compound & space group & system & functional & E_form [eV/atom] & measured \\
\hline
SrCd₂Sb₂ & #164 & - & r2SCAN+D4 & -0.65 & - \\
Li₂Mo₂O₅(SeO₃)₂ & #31 & - & HSE06+D3 & -1.58 & - \\
D023 ZrAl3 & I4/mmm & - & DFT-r2SCAN & -0.53 & formation enthalpy = -196 kJ/mol (Knudsen effusion) \\
boron antimonide (BSb) & #216 & - & DFT-HSE06 & 0.31 & - \\
D0a NbNi₃ & - & with r2SCAN cell and atomic positions & RPA & -0.27 & formation enthalpy = -130 kJ/mol (give or take 0.049, by calorimetry) \\
alpha-MoSi2 & I4/mmm & - & vdW-DF-cx & -0.54 & formation enthalpy = -31.48 kcal/mol (298 K) \\
zinc-blende cadmium(II) selenide & #216 & - & r2SCANh & -0.81 & CdSe (α, P63mc): formation enthalpy = -142 kJ/mol (298.15 K, third-law evaluation of vapour pressures, Knudsen torsion effusion) \\
chromium heminitride (Cr₂N) & #162 & - & SCAN & -0.42 & formation enthalpy = -0.36426 eV/atom (298 K) \\